We ran PET-OMat-S (machine-learned potential) on HfMoO6Ta2 [R3, No. 146] and found that its elastic constant C11 is -15.28 GPa, its elastic constant C12 is 308.4 GPa, its elastic constant C13 is 181.0 GPa, its elastic constant C33 is 245.6 GPa and its elastic constant C44 is 60.57 GPa. We ran vdW-DF3-opt1 on La3N2 [R-3m, No. 166] and found that its volume is 22.4 Å³/atom. When LaPtSb [F-43m, No. 216] is calculated with r2SCAN meta-GGA, the bulk modulus is 93 GPa. When anti-K2NiF4-type Ba4Bi2O is calculated with PBEsol+D3, the energy of formation is -1.63 eV/atom. We ran r2SCAN-L on PW [I41md, No. 109] and found that its computed band gap is 0.00 eV. Measurements on PW (Pnma) find a band gap of 0 eV (a metal, no gap). We ran r2SCAN+rVV10 on BaCaNi2Sb4V2 [C222, No. 21] and found that its density of states within about 0.4 eV of the Fermi level is 0.539 states/eV per atom, its spin polarisation near the Fermi level is 16.02 % and its largest spin moment on one atom is 2.051 μB. We ran HSE06 hybrid DFT on Cd2MgS2Te [I-4m2, No. 119] and found that its energy of formation is -0.94 eV/atom. We ran SCAN+rVV10 on AgHSe [Aem2, No. 39] (+2% biaxial strain in the (100) plane) and found that its energy relative to the unstrained cell is 0.942 meV/atom and its mean in-plane stress, positive in tension is 0.467 GPa.